DFT results

PBEsol run on Pt4GeSi3 (Pm) finished: V/N = 15.2 Å3/atom
r2SCAN run on Ge2Si (I-4m2), +1% biaxial strain in the (001) plane finished: V/N = 22.1 Å3/atom
MACE-MPA-0 (machine-learned potential) run on In2TeS (Ama2) finished: V/N = 31.1 Å3/atom
PBEsol run on AuAg7 (Pmm2) finished: V/N = 16.7 Å3/atom
PBEsol run on YSc2N3 (P-3m1), +0.5% biaxial strain in the (0001) plane finished: V/N = 12.3 Å3/atom
PBEsol run on BaMoS3 (P63/mmc), +1.6% biaxial strain in the (11-20) plane finished: V/N = 22.5 Å3/atom
PBEsol run on In2GaAlN4 (P3m1), P3m1 order with 40% unlike pairs finished: V/N = 13.1 Å3/atom
r2SCAN run on wurtzite SiGe (P63mc) finished: V/N = 21.4 Å3/atom
PET-OMAD-S (machine-learned potential) run on orthorhombic La-123, at 10 GPa finished: V/N = 12.6 Å3/atom
PBE run on VMn (Pm-3m), -1% biaxial strain in the (001) plane finished: V/N = 11.7 Å3/atom; vs observed: unstrained VMn (Pm-3m): volume = 12.19 Å³/atom (diffraction)
PBEsol run on Pb3Sn2ZnS6 (P4mm), at 0.5 GPa finished: V/N = 23.6 Å3/atom
LDA run on Pb3MgSnS5 (I4mm) finished: V/N = 23.1 Å3/atom
PBEsol run on RuNb4VN6 (P3m1) finished: V/N = 10.0 Å3/atom
PBEsol+D3(BJ) run on B2 MgAg, at 2 GPa finished: V/N = 16.4 Å3/atom; vs observed: MgAg (Pm-3m) at ambient pressure: volume = 17.64 Å³/atom (diffraction)
PET-OMat-S (machine-learned potential) run on VMnAl2B2 (Amm2), +2% biaxial strain in the (001) plane finished: V/N = 10.8 Å3/atom
PBE run on B6N5P (Cm), +2.4% biaxial strain in the (001) plane finished: V/N = 7.2 Å3/atom
PBE run on Nb3Mo2CN4 (Amm2), +1.5% biaxial strain in the (001) plane finished: V/N = 10.9 Å3/atom
r2SCAN run on In2NP (P-3m1) finished: V/N = 16.8 Å3/atom
PET-OMAD-S+D3(BJ) (machine-learned potential) run on Ba2SbNbTe6 (P-3m1), at 3 GPa (remark: doubtful: it relaxed to a cell whose proportions differ from the given one's by over 8%) finished: V/N = 28.5 Å3/atom
PBEsol run on Ni3Zn3GaSb (Amm2) finished: V/N = 13.5 Å3/atom
EAM (force field) run on CoNiAl2 (P4/mmm), +1.2% biaxial strain in the (100) plane finished: V/N = 11.7 Å3/atom
LDA run on ScZnAlO4 (R3m), +0.75% biaxial strain in the (0001) plane finished: V/N = 10.6 Å3/atom
PBE+D3(BJ) run on TaWMo2Se8 (Pmm2), -1.2% biaxial strain in the (010) plane finished: V/N = 19.7 Å3/atom
LDA run on Ba2NbTiO6 (P4/mmm), -2% biaxial strain in the (110) plane finished: V/N = 12.5 Å3/atom
SevenNet-l3i5 (machine-learned potential) run on GdInO3 (gadolinium indate) (C2/m) finished: V/N = 14.9 Å3/atom; vs observed: GdInO3 (P63cm): volume = 14.27 Å³/atom (273 K, diffraction)
r2SCAN run on Nb2CAs MAX phase, -2.4% biaxial strain in the (0001) plane finished: V/N = 14.0 Å3/atom
SevenNet-l3i5 (machine-learned potential) run on Zr2Al3C4 (P63/mmc), -1% biaxial strain in the (11-20) plane finished: V/N = 12.0 Å3/atom
PBE run on Ca3Fe4Ga4 (I-43m) finished: V/N = 19.3 Å3/atom
PET-OMAD-S (machine-learned potential) run on Ru2PtNi (P3m1), -1% biaxial strain in the (0001) plane finished: V/N = 13.0 Å3/atom
PBE+U run on BaCrMnO4 (Pmn21) finished: V/N = 14.3 Å3/atom
PBEsol run on Ge5Si3C2 (R3m) finished: V/N = 17.3 Å3/atom
PBEsol run on Sc3InN4 (P4/mmm), -2% uniaxial strain along [100] finished: V/N = 11.4 Å3/atom